Rh4Co4W (Cm), (100) in-plane biaxial strain of +2%, no out-of-plane cell relaxation by HSE12 (remark: doubtful: the run may have ended in a false, metastable or unconverged electronic or spin state) → net spin moment 1.1 μB/atom
Hf4Ti2SiGe3 (Amm2), -2.4% uniaxial strain along [100] by MACE-MPA-0 (machine-learned potential) → mean atomic volume 18 Å3/atom
Ge2TeS3 (C2), uniaxial [010] strain of +1%, laterally clamped by TASK → CBM effective mass 1.17 m0
NiIrSr (Imma) by PBEsol+DMFT → largest long-lived d-shell local moment in the paramagnetic state 0.177 Bohr magnetons, largest instantaneous d-electron local moment 0.982 Bohr magnetons, mass enhancement factor 1.446
Al3InN3P (Cm) by MS-PBEl → near-Fermi-level density of states (DOS, window half-width ≈ 0.2 eV) 0.069 states/eV per atom
BiPbSe2F (P4/nmm) by MS2 → CBM effective mass 0.17 m0
Ti3Se4 (C2/m), [001] axis strained uniaxially by -0.75% by DFT-PBEsol → lattice parameter along the a axis 13.43 angstrom, lattice parameter b 3.472 angstrom, lattice parameter c 6.334 angstrom, mass density 5.818 g/cm³, mean nearest-neighbour distance 2.536 angstrom, shortest Ti–X distance (X in the first shell) 2.515 angstrom
ZnMgSe2 (R3m), (10-10) in-plane biaxial strain of +0.8% by PET-MAD-S 1.6+D3(BJ) (machine-learned potential) → elastic strain energy 0.876 meV per atom, avg. in-plane stress (+ = tension) 0.740 GPa
MgHg2SeTe2 (P3m1) by TM → mean atomic volume 32 Å3/atom
NiCr5Te8 (P2/m), (001) in-plane biaxial strain of -1% by DFT-PBEsol → net spin moment 1.0 μB/atom
PtCo5Mn2 (P4mm) by DFT-PBEsol → mean atomic volume 12 Å3/atom
Cs2SI2Br4 (I4/mmm) by DFT-r2SCAN (remark: doubtful) → harmonic average of the effective mass of holes over crystal directions 0.946 m0
Bi2KRbCs4 (P-62m) by PET-OMat-S (machine-learned potential) → E_form -0.4 eV per atom
C6Br6 (P2_1/c), (100) in-plane biaxial strain of +1.5% by r2SCAN50 → calculated minimum direct band gap 6.328 eV
ZnBr3 (C2) by PET-OMat-S (machine-learned potential) → minimum optical phonon frequency ω_min at the Γ point (imaginary modes negative) 25.19 cm^-1
ZnPb2S2Se (Cmc2_1) by DFT-PBEsol → harmonic average of the effective mass of holes over crystal directions 0.923 m0
AgRhFe (P4/nmm) by DFT (LDA) (remark: not the ground state; doubtful: it includes the strain energy of another functional's geometry) → E_form 0.2 eV per atom
Ti2N2Te (P-3m1) by MACE-MPA-0 (machine-learned potential) → E_form -1.2 eV per atom
Cu2CaGeS4 (I-42m) by LDA (VWN) → calculated minimum direct band gap 1.176 eV
CS2 (Cmce), at 3 GPa by mBEEF → harmonic average of the effective mass of holes over crystal directions 0.843 m0
C52H46S4 (P-1) by sX-LDA → calculated minimum direct band gap 2.304 eV
post-perovskite Mn2O3 (Cmcm) by AM05 → calculated band gap 0.0 eV; vs lab value: Mn2O3 (ζ, perovskite, P-1): band gap 0.45 eV (direct)
Sn4Au (I4_1/a) by DFT-PBEsol → mean atomic volume 25 Å3/atom; vs lab value: Sn4Au (Aea2): volume 24.84 Å³/atom (diffraction)
C12H8AgN5Se3 (C2) by DFT-r2SCAN → harmonic average of the effective mass of holes over crystal directions 0.624 m0
Cu5PtPd2 (Cmmm) by EAM (force field) (remark: without LO-TO splitting) → ω_max(Γ) 252 cm^-1
Ge2Nb2O7 (C2/m) by DFT-r2SCAN → mean atomic volume 16 Å3/atom
Ga3Mg3Si2SbO14 (P321) by TM → calculated band gap 3.1 eV
PdCo3Fe4B4 (Amm2), +1.8% [100]/[010] shear strain by BEEF-vdW → near-Fermi-level density of states (DOS, window half-width ≈ 0.4 eV) 0.844 states/eV per atom, spin polarization around the Fermi energy -37.02 %, maximum local spin moment 1.995 Bohr magnetons
tetragonal RhTi, [001] axis strained uniaxially by -1.5% by rSCAN → average Fermi velocity 3.465 10⁵ m/s
Ta2AlLuO8 (P2) by DFT-HSE06 → strong-absorption onset (α = 10 μm⁻¹) 5.875 eV, reflectance at 589 nm 13.26 %, optical constant n at 589 nm 2.146, optical extinction coefficient at a wavelength of 589 nm 0.000, optical constant n at 193 nm 3.158, optical extinction coefficient at a wavelength of 193 nm 0.813
KCN5O2 (Cc), (001) in-plane biaxial strain of -1.5% by DFT-PBEsol → calculated minimum direct band gap 2.738 eV
Ni4TiSi3 (Cmm2) by MACE-MPA-0 (machine-learned potential) → E_form -0.4 eV per atom